We ran PET-OMat-S+D3(BJ) (machine-learned potential) on monoclinic CaCdCl4 [C2/m] and found that its volume per atom is 26 Å^3/atom.
When hexagonal NbSiC2 [P63mc] is calculated with SevenNet-l3i5 (machine-learned potential), the volume per atom is 12 Å^3/atom.
When rhombohedral In4GaAs4Sb [R3m] is calculated with PET-OMAD-S (machine-learned potential), the volume per atom is 28 Å^3/atom.
When orthorhombic NaLaNi2O4 [Amm2] is calculated with MACE-MPA-0 (machine-learned potential), the volume per atom is 14 Å^3/atom.
We ran DFT-r2SCAN on cubic AlP and found that its volume per atom is 21 Å^3/atom.
We ran DFT-PBE on cubic Ba2ZrTiO6 [Fm-3m] and found that its volume per atom is 14 Å^3/atom.
We ran BKS (force field) on alpha-quartz SiO2 [P3221] and found that its volume per atom is 13 Å^3/atom. Experimentally, it has a volume of 12.58 Å³/atom (diffraction).
We ran DFT-PBEsol on B2 MgAg [Pm-3m] and found that its volume per atom is 18 Å^3/atom. Experimentally, it has a volume of 18.16 Å³/atom (diffraction).
We ran r2SCAN+D3(BJ) on MgCl2 [Pmma] and found that its volume per atom is 22 Å^3/atom. When MgCl2 (P-3m1) is measured, the volume is 22.68 Å³/atom (diffraction).
We ran MACE-MPA-0 (machine-learned potential) on TiZrO4 [I-4m2] and found that its volume per atom is 13 Å^3/atom.
When monoclinic AlB3N2P2 [Cm] is calculated with PET-OMAD-S+D3(BJ) (machine-learned potential), the volume per atom is 12 Å^3/atom.
When rhombohedral ZnGeN2 [R3m] is calculated with PET-OMAD-S (machine-learned potential), the volume per atom is 11 Å^3/atom. In the lab, ZnGeN2 (Pna21) shows a volume of 11.40 Å³/atom (diffraction).
We ran SevenNet-l3i5 (machine-learned potential) on monoclinic ordered Ge0.375Sn0.625 [Cm] and found that its volume per atom is 31 Å^3/atom.
We ran DFT-PBE on cubic FeAl [Pm-3m] and found that its volume per atom is 12 Å^3/atom. Experimentally, it has a volume of 12.32 Å³/atom (diffraction).
We ran DFT-PBEsol on monoclinic Ta2TiVSe8 [C2/m] and found that its volume per atom is 21 Å^3/atom.
When karrooite (MgTi2O5) is calculated with MACE-MPA-0 (machine-learned potential), the volume per atom is 12 Å^3/atom. As measured, MgTi2O5 (Cmcm) has a volume of 11.37 Å³/atom (diffraction).